DFT results

compound	space group	functional	ΔE_f [eV per atom]	experiment
Na2PdBr6	#162	r²SCAN+rVV10	-0.85	-
HgZn(SCN)4	I-4	r²SCAN	0.09	-
ordered GeTe0.5Se0.5	#186	r²SCAN+rVV10	-0.14	-
Li2WO4·H2O	P1	r²SCAN	-1.99	-
CuTaO3	R-3c	r²SCAN	-2.23	-
PbSn2Cl6	P212121	r²SCAN+rVV10	-1.30	-
RbTaB6O12	#167	r²SCAN	-2.67	-
CaAgCd	#62	GGA-PBEsol	-0.34	-
BiI3 (bismuth triiodide)	#182	r²SCAN+rVV10	-0.45	BiI3 (R-3): formation enthalpy = -150.6 kJ/mol (298 K)
TlAgSnTe2	C2/m	r²SCAN+rVV10	-0.19	-
SrCa2(O2)3	#5	r²SCAN	-2.11	-
Ag2CO3	P21/m	HSE06+D3	-0.76	formation enthalpy = -505.8 kJ/mol (powder, 298 K, standard thermochemical value)